Sn3Zn2SeTe4 (R3m, #160) | PET-OMat-S (machine-learned potential) | formation energy from the elements -0.3 eV/atom
Mn2Pt10AsP (I4/mmm, #139), ferromagnetic configuration | r2SCAN | calculated band gap 0.0 eV
sodium lanthanum titanate (NaLaTi2O6) (R3, #146) | PBEsol (remark: doubtful) | effective mass of electrons 0.85 mₑ
W5Rh (P4/mmm, #123) | SevenNet-0 (machine-learned potential) | volume per atom 16 Å³/atom
Rb3NaAg2Bi2 (Pm) | PET-OMat-S (machine-learned potential) | arithmetic mean of the Voigt and Reuss shear moduli 4.80 GPa | VRH Young's modulus 12.73 GPa | isotropic Poisson ratio (VRH) 0.326 | isotropic aggregate VP 1.947 km s⁻¹ | polycrystalline transverse sound velocity 0.990 km s⁻¹ | Debye temperature ΘD from the average sound velocity 97.66 K
strontium orthogermanate (Sr2GeO4) (Ama2, #40) | LDA | effective mass of electrons 0.37 mₑ
CaGaSn (P63/mmc), at 2 GPa | r2SCAN | volume per atom 25 Å³/atom
epsilon-cobalt (P4_132, #213), under biaxial strain of -4.5% in the (110) plane, other dimensions fixed | r2SCAN | net spin moment 1.7 μB per atom [experiment: unstrained Co (phase not stated): saturation moment per atom = 1.72 μB (at absolute zero)]
cesium hexafluoromanganate(IV) (Cs2MnF6) (P-3m1, #164), -1% (0001) biaxial strain | vdW-DF-cx | largest local spin magnetic moment μ_spin 2.615 Bohr magnetons
Mo6Al7 (R-3m), +1% uniaxial strain along [0001] | EAM (force field) (remark: doubtful: it relaxed to a cell whose proportions differ from the given one's by over 8%) | ΔE vs. the undeformed cell 1.046 meV atom⁻¹ | uniaxial stress σ (positive in tension) 2.082 GPa
ordered Mg0.5Zn0.5S (P-4m2, #115), +0.75% (001) biaxial strain | SCAN | calculated band gap 3.2 eV
MgGeO3 (Pbca), -2.25% biaxial strain in the (001) plane | PBEsol | volume per atom 11 Å³/atom [experiment: unstrained MgGeO3 (C2/c): volume = 10.88 Å³/atom (293 K, diffraction)]
C6H3I2NSe3 (P-1, #2), +3% uniaxial strain parallel to [010] | HSE06+D3 | calculated smallest direct gap 1.061 eV | ΔE vs. the undeformed cell -0.016 meV atom⁻¹ | uniaxial stress σ (positive in tension) 0.173 GPa
BaAg2 (Imma, #74), using the BaZn2 cell parameters | PBEsol | incompressibility 63 GPa
MoCo3Si4 (R3, #146) | MACE-MPA-0 (machine-learned potential) (remark: without LO-TO splitting) | highest Γ-point phonon frequency 407 cm^-1
Nb2Ga (I4/mmm, #139) | MS0 | density of states N(E) averaged over approximately EF ± 0.2 eV 0.956 states/eV per atom | mean Fermi speed 2.787 10⁵ m/s
K6GaBAs4 (C2, #5) | PET-MAD-S 1.6+D3(BJ) (machine-learned potential) | softest optical mode frequency at q = 0 (negative if unstable) 29.80 cm^-1
InGa2 (I4/mmm, #139) | HSE06 (remark: doubtful: it relaxed to a cell whose proportions differ from the given one's by over 8%) | formation energy from the elements 0.1 eV/atom
InSbS2 (R3m) | rVV10 | volume per atom 27 Å³/atom
Zn5Ir6Al (Immm, #71), -1% uniaxial strain parallel to [100] | r2SCAN | largest Ir–ligand distance in the first coordination shell 2.618 Å | mean ε_trans 0.313 %
manganese ditelluride (MnTe2) (Cmce, #64), -0.8% (001) biaxial strain | LDA | volume per atom 23 Å³/atom [experiment: unstrained MnTe2 (Pa-3): volume = 27.89 Å³/atom (diffraction)]
Cd5Zn2Se7 (R3m, #160), under biaxial strain of +1.5% in the (0001) plane, other dimensions fixed | AM05 | calculated band gap 0.6 eV
mercury(II) tungstate (HgWO4) (C2/c, #15) | r2SCAN | formation energy from the elements -1.7 eV/atom [experiment: formation enthalpy = -937 kJ/mol (298 K)]
gamma-lead tetragermanate, +1.2% uniaxial strain parallel to [100] | evGW0@PBEsol | calculated band gap 5.4 eV